Calculated properties

calcium ferrite-type CaAl2O4 (Pnma), -1.5% biaxial strain in the (001) plane by hybrid DFT (HSE06) -> calculated smallest valence-to-conduction band gap at the same k-point 6.655 eV
IrGe (#62), at 6 gigapascals by DFT (PBEsol) -> electronic density of states near the Fermi level (within about 0.2 eV) 0.528 states/eV per atom
Mo3Ir2 (#123) by PET-OMAD-S (machine-learned potential) -> lowest zone-centre optic mode frequency (negative when imaginary) 38.56 cm-1
Ba3Ta2CrO9 (P-3m1), -1% uniaxial strain along [0001] by DFT (r2SCAN) -> volume 13.2 Å^3/atom
CdZnSe2 (#156), -3.6% biaxial strain in (0001), no Poisson relaxation by DFT (PBEsol) (remark: without LO-TO splitting) -> highest optical phonon frequency at Γ 234 cm-1
Heusler TaCo2Al by PBEsol+SOC -> electronic density of states near the Fermi level (within about 0.2 eV) 0.490 states/eV per atom, highest spin moment of any atom 0.951 μ_B, maximum magnitude of the site-projected orbital moment 0.053 μ_B [experiment: ordered moment = 0.75 μB (for Co)]
SeF6 (#229), at 6 gigapascals by rev-vdW-DF2 -> average electron effective mass 0.67 m_0
CuAu-type CuGaS2 by DFT (r2SCAN) -> hole conductivity effective mass (directional harmonic mean) 0.431 m_0 [experiment: CuGaS2 (chalcopyrite, I-42d): hole mass = 0.69 m_e]
W2MoCrN4 (#174) by PET-OMat-S (machine-learned potential) -> polycrystalline shear wave velocity 3.954 km s⁻¹, θ_D from elastic constants 614.2 K
B1 RbF, +2% strain along the [001] axis, no transverse cell relaxation by HSE06@PBE -> calculated electronic band gap 7.70 eV [experiment: unstrained RbF (Fm-3m): band gap = 10.4 eV]
N (#194), (0001) plane strained biaxially by +2% by TASK (remark: doubtful) -> hole conductivity effective mass (directional harmonic mean) 3.470 m_0
FeIr4Al3 (#123) by DFT (r2SCAN) -> volume 13.5 Å^3/atom
Co2PdSi2 (#127) by DFT (r2SCAN) -> volume 11.5 Å^3/atom
full-Heusler MnCo2Sn by TM -> magnetic moment per atom 1.25 μB per atom [experiment: net moment = 1.26 μB/atom (at 5 K, by SQUID magnetometry, on a polycrystal)]
Ba2ZnAsBi (#11), -3% biaxial strain in (010), no Poisson relaxation by PET-MAD-S 1.6 (machine-learned potential) -> E_strain 13.77 meV/atom, average in-plane normal stress (+ tensile, − compressive) -2.140 GPa
Gd6CoTe2 (P-62m) by DFT (PBEsol) -> electronic density of states near the Fermi level (within about 0.2 eV) 1.236 states/eV per atom, spin polarisation near the Fermi level -15.56 %, highest spin moment of any atom 6.929 μ_B
Co2Ru4Ni6Cu3 (#12), -0.75% uniaxial strain parallel to [010] by HSE12 (remark: doubtful) -> E_strain 0.062 meV/atom, σ_uniaxial (tensile > 0) -0.860 GPa
C6H12O6Re2S2 (P-1), at 8 GPa by hybrid DFT (HSE06) -> calculated smallest valence-to-conduction band gap at the same k-point 2.275 eV
Ba2TiSnO6 (#123), strained +1.8% in shear between [001] and [110] by DFT (r2SCAN) -> E_strain 1.580 meV/atom, shear component of the stress tensor 2.080 GPa
Zn2RhAl3 (#166), at 10 gigapascals by hybrid DFT (HSE06) -> elastic stiffness coefficient c33 312.5 GPa, elastic stiffness coefficient c44 79.23 GPa, isotropic Poisson ratio (VRH) 0.297, aggregate compressional wave velocity V_P 6.303 km s⁻¹, polycrystalline shear wave velocity 3.386 km s⁻¹, θ_D from elastic constants 462.3 K
Sc4InY2P7 (#166), at 4.5 gigapascals by PET-OMAD-S (machine-learned potential) -> volume 18.7 Å^3/atom
Cu2ZnSnS4 (I-4), -3.6% uniaxial strain along [110], other dimensions held by hybrid DFT (HSE06) -> calculated smallest valence-to-conduction band gap at the same k-point 1.532 eV, E_strain 10.69 meV/atom, σ_uniaxial (tensile > 0) -4.586 GPa
Sc2VNiO6 (#14) by N12 -> magnetic moment per atom 0.21 μB per atom
ZrCu4Ga (#216) by HSE12 -> lowest zone-centre optic mode frequency (negative when imaginary) 83.73 cm-1